Simulation summary

We ran r2SCAN meta-GGA on Li$_2$Ni$_{12}$P$_7$ (P$\bar{6}$) and found that its magnetization M is 0.00 Bohr magnetons per atom. We ran r2SCAN meta-GGA on As$_2$Ca$_2$Mn (Cmc2$_1$) and found that its electron DOS mass is 0.67 mₑ, its effective electron mass m$_n$* in the direction of lowest mass is 0.29 mₑ, its maximum directional electron effective mass is 1.12 mₑ, its energy separation to the next conduction band at the CBM is 0.36 eV, its m*$_{DOS}$,h is 2.73 mₑ and its effective hole mass m$_h$* along the direction of smallest mass is 0.81 mₑ. We ran r²SCAN+rVV10 on BaSn$_4$Tl (P6/mmm) and found that its atomic volume is 30.2 Å³ per atom. We ran r²SCAN+rVV10, fully quasi-harmonic on HgK$_2$Se$_4$Si (I$\bar{4}$2m) and found that its orientationally averaged coefficient of linear thermal expansion α$_L$ at 300 K from fully quasiharmonic r²SCAN calculations is 29.5 10⁻⁶/K. We ran DD-r²SCANH with spin-orbit coupling on CuLuPbS$_3$ (Cmcm) and found that its calculated band gap is 1.98 eV. We ran DFT (PBEsol) on Cd$_2$InY (Fm$\bar{3}$m) and found that its magnetization M is 0.00 Bohr magnetons per atom. We ran r2SCAN meta-GGA on Be$_2$PtSe$_3$ (P$\bar{4}$m2) and found that its ΔH$_f$ is -0.74 eV/atom. We ran HSE06 hybrid DFT on Br$_3$CsPd (C2/m) and found that its calculated band gap is 2.40 eV. We ran r²SCAN+rVV10 on BiCaNaS$_2$Se (Imm2) and found that its atomic volume is 24.1 Å³ per atom. When Cs$_2$Nb$_3$O$_{12}$Re (Cm) (no spin) is calculated with r2SCAN meta-GGA, the crystal density is 5.35 g/cc and the cohesive energy (E$_{coh}$) is 6.04 eV/atom. We ran r²SCAN+rVV10 on TiSnO3 (P-31m) and found that its ΔH$_f$ is -2.56 eV/atom. When NPtSr (I4/mmm) is calculated with r2SCAN meta-GGA, the ΔH$_f$ is -0.69 eV/atom. We ran r²SCAN+D4 on ScSbO3 (R-3) and found that its magnetization M is 0.00 Bohr magnetons per atom. We ran G0W0 from r²SCAN on 2H-molybdenum ditelluride (P6$_3$/mmc) (start: r²SCAN) and found that its lowest direct r2SCAN+G0W0 bandgap is 1.30 eV and its r2SCAN-based G0W0 direct–fundamental gap difference is 0.22 eV. As measured, it has a smallest direct gap of 1.06 eV (spectroscopic ellipsometry). We ran HSE06 hybrid DFT on HSbSrZn (P3m1) and found that its calculated band gap is 1.79 eV. We ran r2SCAN meta-GGA on monoclinic double perovskite NbO$_6$ScSr$_2$ and found that its ε$_∞$ is 4.51, its lowest zone-centre optical mode frequency is 81 cm-1, its ω$_{max}$(Γ) with LO–TO splitting is 813 cm-1 and its mean polar phonon frequency is 171 cm-1. When Ge$_3$Li$_7$Zn$_5$ (P$\bar{4}$3m) (wavelength: 633, thickness: 10) is calculated with DFT (PBEsol), the CIE b* is -21, the chroma in the L*a*b* color space is 21, the planar-surface α$_s$ is 44 %, the luminous transmittance in daylight (10 nm film) is 52 %, the width of the spectral range with hyperbolic behavior is 0.00 eV and the reflectance difference between polarizations at 633 nm is 0 points. We ran r2SCAN meta-GGA on N$_2$TlZr (P6$_3$/mmc) (element: Zr) and found that its mean screening shift of the Zr 3d5/2 core level is 0.91 eV. When Cs2Te2 (Immm) is calculated with r²SCAN+rVV10, the atomic volume is 54.1 Å³ per atom. We ran r2SCAN meta-GGA on BeCaO$_4$Si (Cc) and found that its crystal density is 3.05 g/cc, its formation energy with respect to competing phases is 19 meV/atom and its cohesive energy (E$_{coh}$) is 6.31 eV/atom. When Ni3S8 (R-3) is calculated with r2SCAN meta-GGA, the ΔH$_f$ is -0.30 eV/atom. When Ru$_3$Sc$_7$Zr$_{10}$ (P1) is calculated with r2SCAN meta-GGA, the majority-minus-minority spin polarisation of the current is 0.0 %, the ω$_p$,min over all directions is 1.23 eV, the ω$_p$ (maximum over directions) is 1.41 eV, the resistivity–mean free path product is 36.0 10⁻¹⁶ Ω m², the resistivity–mean free path product along the most favorable axis is 32.4 10⁻¹⁶ Ω m² and the resistivity scaling figure of merit ρ$_0$ × λ (worst axis) is 39.3 10⁻¹⁶ Ω m². We ran r²SCAN with independent particles and HSE06's gap, where absorption reaches 1 per μm on AsLiMoO$_6$ (Pna2$_1$) (remark: by direct transitions alone, 0.15 eV above the indirect gap) and found that its photon energy at which the absorption coefficient reaches 1 μm⁻¹ is 4.44 eV. We ran evGW0 from r²SCAN on chalcopyrite magnesium silicon nitride (I$\bar{4}$2d) and found that its smallest direct gap from eigenvalue self-consistent GW0 is 5.93 eV. In experiments on MgSiN2 (Pna21), the smallest direct gap is 6.35 eV (film, optical transmittance). When AlP$_2$RbZn (P6$_3$mc) (temperature: 300) is calculated with Boltzmann equation in PET-MAD, on a structure that the potential relaxed and DFT didn't, the relative weight of the Wigner coherence term in κ$_{lat}$ at 300 K (BTE with an ML interatomic potential) is 1 %, the fractional four-phonon scattering rate Γ$_4$/Γ$_{tot}$ of heat-carrying phonons at 300 K from the Boltzmann transport equation (BTE) using an ML interatomic potential is 9 % and the phonon mean free path at 50% cumulative lattice thermal conductivity at 300 K (BTE, machine-learning potential) is 19.4 nm. We ran DFT (PBE) on Fe$_2$GeRh (F$\bar{4}$3m) and found that its atomic volume is 12.9 Å³ per atom. We ran r²SCAN+rVV10, for the best-conducting or the mean polarisation on YNiSb2 (P4/nmm) and found that its energy of the lowest-lying plasmon mode for the most conducting or the mean polarization is 16.38 eV. When yttrium sesquibromide (Y$_2$Br$_3$) (C2/m) is calculated with r²SCAN+rVV10, the atomic volume is 29.5 Å³ per atom. When Ba$_2$LuO$_6$Sb (Fm$\bar{3}$m) is calculated with HSE06 hybrid DFT, the calculated band gap is 5.41 eV. When GeSi5P4 (C2/m) is calculated with HSE06 hybrid DFT, the calculated band gap is 1.44 eV. When CuPdZn (P4mm) is calculated with r2SCAN meta-GGA, the ΔH$_f$ is -0.34 eV/atom. When NaS$_2$Ta (P6$_3$/mmc) (temperature: 300) is calculated with Boltzmann equation in PET-MAD, on a structure that the potential relaxed and DFT didn't, the average lattice thermal conductivity at 300 K from the Boltzmann transport equation with a machine-learned potential is 14.39 W/(m·K), the lattice thermal conductivity (LTC) along the highest-LTC direction, MLFF-based BTE, 300 K is 18.65 W/(m·K), the min. principal κ$_L$ (300 K, BTE, MLIP) is 5.88 W/(m·K), the κ$_L$,max/κ$_L$,min at 300 K (MLIP, BTE) is 3.17, the mean lattice contribution to the thermal conductivity at 300 K with all elements monoisotopic (Boltzmann equation, machine-learnt potential) is 14.45 W/(m·K) and the average phonon broadening relative to mode frequency at 300 K from the BTE with a machine-learning force field is 1.0 %.